Calculated properties

Compound & Symmetry & System & Functional & Result & observed \\
\hline
Pt2IrCr3Zr6 & Cmmm, No. 65 & - & r2SCAN & mean bond length at the Ir site for 14-fold coordination 3.038 Å & - \\
Ca2MgS3 & Immm, No. 71 & - & r2SCAN & lowest ω_opt(Γ) (< 0 if imaginary) 64.53 cm^-1 & - \\
ZrAg3NaSe4 & P-43m, No. 215 & (111) biaxial strain, ε = +1% & TASK & calculated Eg^dir 2.929 eV & - \\
In3Ga5N8 & P3m1, No. 156 & - & r2SCAN+rVV10 & calculated Eg 0.67 eV & - \\
Sc2La4O9 & P3m1, No. 156 & - & r2SCAN & electron effective mass 1.53 m₀ & - \\
LiAlSe2 & R-3m & - & PBEsol & elastic Debye temperature θD 373.2 K & - \\
Al3GaHf2 & R-3m, No. 166 & - & HSE06 & density of states within about 0.2 eV of the Fermi energy 0.233 states/eV per atom & - \\
ZnTe & F-43m & - & optB88-vdW & calculated Eg^dir 0.945 eV & band gap 2.39 eV (2 K) \\
Mo2Ti2Se5Te3 & P3m1, No. 156 & (0001) biaxial strain, ε = +3% & SCAN & density of states within about 0.4 eV of the Fermi energy 0.328 states/eV per atom & - \\
Mg3Y3AgSi2 & P-62m & - & PBEsol & compression modulus 74 GPa & - \\
KHCl2 & R-3m, No. 166 & with the lattice vectors of TlHCl2 & LDA & lowest ω_opt(Γ) (< 0 if imaginary) 87.60 cm^-1; direction-averaged optical dielectric constant 2.213; orientationally averaged refractive index in the long-wavelength limit 1.488; ne − no 0.195 & - \\
In2AlZnSr2 & P1, No. 1 & - & PET-OMat-S (machine-learned potential) & atomic volume 27.5 Å3/atom & - \\
Ca2PdZn2 & Immm & - & HSE06 & lowest ω_opt(Γ) (< 0 if imaginary) 69.92 cm^-1 & - \\
SnCuLu & P63mc, No. 186 & - & LDA & density of states within about 0.2 eV of the Fermi energy 0.151 states/eV per atom & - \\
MoMn2Si & Fm-3m & - & LDA & atomic volume 11.5 Å3/atom & - \\
BaIrGe2 & R-3m & - & PBEsol & density of states within about 0.2 eV of the Fermi energy 0.610 states/eV per atom; average Fermi velocity 4.116 10⁵ m/s; polycrystalline shear modulus in the Voigt-Reuss-Hill approximation 34.23 GPa; modulus of elasticity (Hill average) 90.55 GPa; elastic modulus C11 163.5 GPa; elastic modulus C12 82.05 GPa & - \\